Calculated properties

TaS2 (C2/m) by r2SCAN+rVV10 => plasma frequency 3.14 eV, rms Fermi velocity 4.40 ×10⁵ m/s, resistivity times mean free path 23.4 ×10⁻¹⁶ Ω m², lowest plasma frequency 1.20 eV, highest plasma frequency 4.60 eV, resistivity times mean free path along best axis 11.5 ×10⁻¹⁶ Ω m²; vs observed: TaS2 (P63/mmc): plasma energy 2.98 eV (roughly, in the basal plane, from the integrated optical conductivity, on a single crystal)
Zn5Ni2Y (Immm) by DFT-r2SCAN => plasma frequency 5.37 eV, rms Fermi velocity 6.23 ×10⁵ m/s, resistivity times mean free path 11.0 ×10⁻¹⁶ Ω m², lowest plasma frequency 4.81 eV, highest plasma frequency 5.96 eV, resistivity times mean free path along best axis 9.05 ×10⁻¹⁶ Ω m²
RuCa2O4 (I4/mmm) by DFT-r2SCAN => plasma frequency 2.56 eV, rms Fermi velocity 3.73 ×10⁵ m/s, resistivity times mean free path 30.7 ×10⁻¹⁶ Ω m², lowest plasma frequency 0.74 eV, highest plasma frequency 3.10 eV, resistivity times mean free path along best axis 21.5 ×10⁻¹⁶ Ω m²
Al4Mo2Yb (I4/mmm) by DFT-r2SCAN => plasma frequency 2.96 eV, rms Fermi velocity 2.38 ×10⁵ m/s, resistivity times mean free path 16.5 ×10⁻¹⁶ Ω m², lowest plasma frequency 2.82 eV, highest plasma frequency 3.03 eV, resistivity times mean free path along best axis 15.3 ×10⁻¹⁶ Ω m²
BiCoSc (F-43m) by DFT-r2SCAN => plasma frequency 2.47 eV, rms Fermi velocity 2.40 ×10⁵ m/s, resistivity times mean free path 21.0 ×10⁻¹⁶ Ω m²
EuTiO3 (Pm-3m) by DFT-r2SCAN => plasma frequency 0.74 eV, rms Fermi velocity 1.16 ×10⁵ m/s, resistivity times mean free path 163 ×10⁻¹⁶ Ω m²
Al3Sc (R-3m) by DFT-r2SCAN => plasma frequency 4.14 eV, rms Fermi velocity 6.25 ×10⁵ m/s, resistivity times mean free path 19.2 ×10⁻¹⁶ Ω m², lowest plasma frequency 3.77 eV, highest plasma frequency 4.32 eV, resistivity times mean free path along best axis 17.8 ×10⁻¹⁶ Ω m²
Y3Bi2Te (Immm) by r2SCAN+rVV10 => plasma frequency 3.74 eV, rms Fermi velocity 7.20 ×10⁵ m/s, resistivity times mean free path 25.9 ×10⁻¹⁶ Ω m², lowest plasma frequency 3.53 eV, highest plasma frequency 3.89 eV, resistivity times mean free path along best axis 24.4 ×10⁻¹⁶ Ω m²
IrNi6W (Fmmm) by DFT-r2SCAN => plasma frequency 3.12 eV, rms Fermi velocity 2.18 ×10⁵ m/s, resistivity times mean free path 12.3 ×10⁻¹⁶ Ω m², lowest plasma frequency 2.77 eV, highest plasma frequency 3.38 eV, resistivity times mean free path along best axis 10.4 ×10⁻¹⁶ Ω m²
La6SbO12 (R-3) by DFT-r2SCAN => plasma frequency 0.66 eV, rms Fermi velocity 0.62 ×10⁵ m/s, resistivity times mean free path 78.0 ×10⁻¹⁶ Ω m², lowest plasma frequency 0.49 eV, highest plasma frequency 0.73 eV, resistivity times mean free path along best axis 65.3 ×10⁻¹⁶ Ω m²
GaCo3Gd3 (Cmcm) by DFT-r2SCAN => plasma frequency 2.65 eV, rms Fermi velocity 2.82 ×10⁵ m/s, resistivity times mean free path 22.0 ×10⁻¹⁶ Ω m², lowest plasma frequency 2.25 eV, highest plasma frequency 3.31 eV, resistivity times mean free path along best axis 14.7 ×10⁻¹⁶ Ω m²
Zn3AgCa4 (R-3m) by DFT-r2SCAN => plasma frequency 5.03 eV, rms Fermi velocity 6.46 ×10⁵ m/s, resistivity times mean free path 14.1 ×10⁻¹⁶ Ω m²